Simulation summary

Within PBEsol, a neutral Se interstitial in chalcopyrite CuGaSe2 (I-42d) (32-atom cell) is found to have a largest displacement of a host atom of 1.188 Å.
Within r²SCAN, monoclinic NbW2GeSi5 (Cm) is found to have an a of 8.605 Å, a b of 3.243 Å and a unit cell dimension c of 9.786 Å.
Within r²SCAN, hexagonal WO3 (P6/mmm) is found to have an a of 7.381 Å, a unit cell dimension c of 3.797 Å, a volumetric mass density of 6.446 g/cm³, an avg. NN distance rNN of 1.900 Å and an avg. distance from W to its 6 NNs of 1.900 Å. When WO3 (P6/mmm) is measured, a = 7.298, c = 3.899 Å (diffraction). When WO3 (P21/c) is measured, the density is 7.16 g/cm³ (specific gravity).
Within PBE, the (110) surface plane of alpha-LaC2 (8.4 Å film) is found to have an electron work function of 2.44 eV.
Within HSE06, the (110) surface plane of CsCl-type CsI (6.6 Å film) is found to have an ionization potential of 5.71 eV. In experiments on CsI (Pm-3m), the ionisation energy is 6.45 eV (photoelectric threshold).
tetragonal BaZn2Ga2 (P4/nmm) was studied in PET-OMat-S (machine-learned potential), where its bulk modulus B0 equals 43 GPa.
Within PBE, V_Y× (site 3 of 3) in monoclinic Y3Sc4InN8 (Pm) (32-atom cell) (remark: doubtful: the moment doesn't fit the electron count, so bands are partly filled on this k-mesh) is found to have a total magnetic moment per cell of 2.456 μB and a largest atomic spin magnetic moment of 0.355 μB.
Within PBEsol, a freestanding sheet of monoclinic NbWMoS6 (Cm) (1 layer) is found to have an electron work function of 5.94 eV.
Within PBEsol, the (110) surface plane of Si (3.9 Å film, hydrogen-capped) (remark: doubtful: it includes the strain energy of another functional's geometry) is found to have a surface energy referenced to the bulk and molecular H2 of 0.169 J m-2.
A (110)-oriented film of GaP (about 10 Å thick) was studied in HSE06@PBE, where its E_vac − E_CBM equals 4.17 eV.
hcp Ni (P63/mmc) was studied in PBE, where its a equals 2.485 Å, its unit cell dimension c equals 4.080 Å, its volumetric mass density equals 8.932 g/cm³, its avg. NN distance rNN equals 2.485 Å and its shortest nearest-neighbor distance equals 2.485 Å. As measured, it has a = 2.495, c = 4.048 Å (hcp, 298 K). As measured, Ni (cubic, Fm-3m) has a density of 8.9 g/cm³ (293 K).
Within rev-vdW-DF2, a sheet of Pt3TeSSe4 (remark: doubtful) is found to have an E_vac − E_CBM of 4.62 eV.
Si_Ge× (site 1 of 3) in triclinic ordered Ge0.75Si0.25 (P-1) (32-atom cell, Ge-rich) was studied in PBE (remark: doubtful: it includes the strain energy of another functional's geometry), where its formation energy equals -0.26 eV.
Within rVV10, V_W× in trigonal NbWS3Te (P3m1) (under +0.8% of biaxial strain in the (0001) plane (on the ordered crystal's own axes), 24-atom cell) is found to have a DOS within ~0.4 eV of EF of 0.576 states/eV per atom.
A neutral vanadium antisite on the In site in wolframite-type InVO4 (P2/c) (24-atom cell) was studied in PBE, where its computed width of the largest electronic gap close to EF equals 1.450 eV and its computed occupied-unoccupied gap equals 0.022 eV.
Within LAK, a sheet of Sb2Se2Te (under -1.6% of biaxial strain in its plane) (remark: doubtful) is found to have an ionization potential of 5.11 eV.
Within PET-OMat-S+D3(BJ) (machine-learned potential), P substituting for Te in wurtzite MgTe (P63mc) (1 in 18) is found to have a ΔE_sub of 1.05 eV.
orthorhombic Ga2AlAs3 (Imm2) was studied in SCAN, where its computed width of the largest electronic gap close to EF equals 1.253 eV and its computed occupied-unoccupied gap equals 1.253 eV.
Within WC, the (100) surface plane of monoclinic CoNiGeSi (P2_1) (9.1 Å film) is found to have an electron work function of 4.62 eV.
Within r²SCAN, the (001) surface plane of orthorhombic WTiIr2O8 (Immm) (9.8 Å film) is found to have a DOS within ~0.2 eV of EF of 0.272 states/eV per atom.
Within PBEsol, orthorhombic MgYRu (Cmcm) is found to have an average volume per atom of 19.6 Å³ per atom.
Within PBE+D3(BJ), monoclinic As2SeS2 (Cm) is found to have an average volume per atom of 21.3 Å³ per atom.
Pt3Ni5Si4 (P3m1) was studied in r²SCAN, where its DOS within ~0.4 eV of EF equals 0.399 states/eV per atom.
Within vdW-DF, the (11-20) surface plane of WC-type NbN (7.4 Å film) is found to have a computed E_gap of 0.00 eV. In the lab, bulk NbN (phase not stated) shows a band gap of 0 eV (a metal, no gap).
A (110)-oriented film of AuMg (about 9 Å thick, with Cu for the outermost Au) was studied in PBEsol, where its avg. NN distance rNN equals 2.696 Å, its vertical height h between the lowest and highest atoms equals 7.089 Å and its distance from a substituent to the closest unsubstituted atom of the slab equals 2.663 Å.
Within MS2, Cu_Mg in trigonal ordered Mg0.5Cd0.5S0.5Te0.5 (P3m1) (under +1% of biaxial strain in the (0001) plane (on the ordered crystal's own axes), 1 in 9) (remark: doubtful) is found to have a total magnetic moment per cell of 1 μB.
W2Mo2Se7Te (P3m1) was studied in HSE06@PBE, where its computed width of the largest electronic gap close to EF equals 1.075 eV and its computed occupied-unoccupied gap equals 1.075 eV.
A freestanding sheet of α-SnO (P4/nmm) (3 layers) was studied in PBE+D3(BJ), where its avg. NN distance rNN equals 2.243 Å, its vertical height h between the lowest and highest atoms equals 11.93 Å and its mean spacing of neighbouring layers equals 4.793 Å.
Within PBEsol, rhombohedral AgAuSSe (R3m) (remark: doubtful: it includes the strain energy of another functional's geometry) is found to have an E_form of 0.13 eV/atom.
Within PBE+D3(BJ), Bi_Te in hexagonal WHfS2Te2 (P-6m2) (1 in 8) is found to have a ΔE_sub of 1.32 eV.
Within MACE-MPA-0+D3(BJ) (machine-learned potential), the (11-20) surface plane of rhombohedral CdSiN2 (R3m) (9.5 Å film) is found to have a specific surface energy of 0.72 J m-2.
Within PBEsol, the (001) surface plane of monoclinic FeTi2S4 (C2/m) (5.1 Å film) is found to have a specific surface energy of 1.64 J m-2.